Calculated properties

In2Al5GaAs5N3 [#6]; r2SCAN meta-GGA; density 4.779 g/cm³; average nearest-neighbor distance 2.130 Å; a 6.244 Å; lattice parameter b 3.694 Å; unit-cell parameter c 12.82 Å; angle β between the conventional lattice vectors a and c 90.10 deg
intermetallic FeCo3 [#47]; MACE-MPA-0 (machine-learned potential); atomic volume 11 Å³ per atom
Sn2GeSiO8 [P2], In substituting for Ge, 1 in 4; r²SCAN+D3(BJ) (remark: doubtful: it includes the strain energy of another functional's geometry); substitution energy E_sub 3.1 eV
Al2NP(11-20) surface [#160], 6.9 Å thick film; HSE06 hybrid DFT; calculated energy gap 2.2 eV
hawleyite (cadmium sulfide); GGA-PBEsol; incompressibility 62 GPa; vs experimental value: CdS (P63mc): bulk modulus = 62 GPa
Ge5SSeTe3(010) surface [#8], 6.2 Å thick film; GGA-PBE; ionization potential 5.0 eV
Hf2MoSiC4 [P3m1], Ti substituting for Hf (site 1 of 2), 1 in 8; GGA-PBEsol; substitution energy E_sub -0.1 eV
Si3CGe2 [Imm2], (100) surface, 3.6 Å film; PET-MAD-S 1.6 (machine-learned potential); specific surface energy 1.0 J/m²
CdHgZnSe3 (cadmium mercury zinc selenide) [#44], neutral vacancy on the Hg sublattice, 30-atom simulation cell; HSE06 hybrid DFT; calculated width of the largest electronic gap close to EF 0.984 eV; calculated E_gap (HOMO-LUMO) 0.000 eV; largest local magnetic moment (spin contribution) 0.144 μ_B
w-aluminum nitride(11-20) surface, 7.8 Å thick film; GGA-PBE; average nearest-neighbor distance 1.848 Å; distance between the top and bottom atomic planes of the slab 6.239 Å; minimum distance between any two atoms 1.796 Å
CrTaS4 (chromium tantalum sulfide) [#187], neutral Cr on the Ta site, 24-atom cell, chemical potentials of the pure elements; rev-vdW-DF2; E_form 0.9 eV
InGaBAl3P6 [#8]; PET-OMat-S (machine-learned potential); polycrystalline shear modulus in the Voigt-Reuss-Hill approximation 43.11 GPa; Hill-averaged Young's modulus 110.0 GPa; highest Gamma-point phonon wavenumber of the calculated cell 655.9 cm⁻¹; mixing enthalpy with respect to Cm InGa2Al3P6 and Cm InB2Al3P6 28.06 meV per atom
Sn2Ge7Si7 [#5], neutral vacancy on the Ge sublattice (site 1 of 4), 32-atom simulation cell; GGA-PBEsol; mean radial shift ⟨Δr⟩ of the defect's first neighbours (negative if inward) -0.478 Å; maximum displacement of a host atom from its unrelaxed position 0.674 Å
In2GaP3 [P3m1], Mg substituting for In (site 2 of 2), 1 in 8; GGA-PBE; a 4.081 Å; unit-cell parameter c 10.12 Å; mean dopant-site bond length (CN = 4) 2.512 Å; volume change per atom -0.755 %
beta-molybdenum disilicide [#180], Zr substitutional on Mo, 1/9 substitution; r2SCAN meta-GGA; substitution energy E_sub 0.3 eV
bismuth oxyselenide(101) surface [#139], 3.7 Å thick film; GGA-PBEsol; ionization potential 5.1 eV; vs experimental value: Bi2O2Se (I4/mmm): ionisation energy = 5.1 eV (n-type, valence band level)